DFT results

* orthorhombic ordered SnS0.5Se1.5 [Pmn2_1], freestanding sheet, 1 layer: rev-vdW-DF2 cleavage energy 0.28 J/m²
* Mg3ZnSe3Te [Pm]: HSE volume 27.2 Å³ per atom
* orthorhombic CoAgF4 [Cmmm], (010) surface plane, 3.6 Å film: r²SCAN (remark: not the ground state) largest spin moment on one atom 3.157 μB
* TiAl3-type Pd3In [I4/mmm]: GGA-PBEsol lattice constant a 4.085 Å, lattice constant c 7.500 Å [measured: a = 4.1, c = 7.476 Å]
* orthorhombic silver(I) sulfide [P2_12_12_1], (001) surface plane, 3.5 Å film: GGA-PBEsol ionization potential 4.53 eV
* monoclinic disilver carbonate [P2_1/m], Pt-for-Ag substitution, 1 in 12: r²SCAN lattice constant a 3.163 Å, lattice constant b 9.677 Å, lattice constant c 4.968 Å, change in volume per atom 0.788 %
* hexagonal Ga2Ag3Ca [P6/mmm], neutral interstitial N, 36-atom cell: GGA-PBEsol density of states within about 0.4 eV of the Fermi level 0.365 states/eV per atom
* ZrGe2O6 [P-31m], (10-11) surface, 12.4 Å film: HSE mean distance to the nearest neighbour 1.863 Å, distance between the film's outermost nuclei 11.56 Å, shortest distance between two atoms 1.782 Å
* tetragonal RuPdCaGe2 [I-4m2], In-for-Pd substitution, 1 in 5: r²SCAN lattice constant a 4.158 Å, lattice constant c 10.68 Å, mean distance from the doped site to its 4 nearest neighbours 2.644 Å, change in volume per atom 1.769 %
* tetragonal Au4Lu [I4/m]: GGA-PBEsol energy of formation -0.60 eV per atom
* elemental silicon-III, substitutional Ru, 1 in 64: PET-OMat-S (machine-learned potential) substitution energy 0.46 eV
* Co2BiO6 [P-31m], neutral Co interstitial, 27-atom cell, from the pure elements: GGA-PBEsol (remark: doubtful) defect formation energy -1.60 eV
* monoclinic ULi2Te3 [C2/m], (010) surface plane, 6.4 Å film: GGA-PBEsol (remark: doubtful: the gap is so narrow that the bands may be crossed or inverted) theoretical band gap 0.08 eV
* rhombohedral ordered Cd0.25Zn0.75Te [R3m], (11-20) surface plane, 8.7 Å film: HLE16 theoretical band gap 2.50 eV
* tetragonal PdPt4Fe5 [P4/mmm], (110) surface plane, 3.8 Å film: r²SCAN surface energy 2.15 J/m²
* rhombohedral Rh4SiP [R-3m], C-for-P substitution, 1 in 4: r²SCAN lattice constant a 3.948 Å, lattice constant c 18.55 Å, mean distance from the doped site to its 8 nearest neighbours 2.300 Å, change in volume per atom -1.719 %
* GaTi4C3 MAX phase, Nb-for-Ti substitution (3-fold site), 3.12% Nb: r²SCAN density of states within about 0.4 eV of the Fermi level 0.248 states/eV per atom
* Li2BaCaP2 [C2/m]: GGA-PBEsol shear modulus (Hill average) 35.49 GPa, Young's modulus (Hill average) 85.49 GPa, Poisson's ratio (Hill average) 0.204, longitudinal speed of sound in a polycrystal 5.393 km/s, transverse speed of sound in a polycrystal 3.288 km/s, elastic Debye temperature 389.7 K
* RbCN5O2 [P1], Sr substituting for Rb, 1 in 4: r²SCAN substitution energy -2.03 eV
* orthorhombic PdCs2S2 [Immm], Cl-for-S substitution, 1 in 14: r²SCAN net spin moment of the cell 1 μB
* rhombohedral calcium silicofluoride [R-3]: HSE theoretical widest gap near the Fermi level 10.16 eV, theoretical gap between filled and empty levels 10.16 eV
* monoclinic Bi4Rh [C2/m], neutral Bi monovacancy, 30-atom cell: r²SCAN+rVV10 density of states within about 0.4 eV of the Fermi level 0.509 states/eV per atom
* MgCd2Cl6 [C2/m], sheet, 3 layers: rVV10 hole mass (harmonic mean over directions) 2.459 m_e
* tetragonal Mn2ZrB2 [I4/mmm]: GGA-PBEsol energy of formation -0.62 eV per atom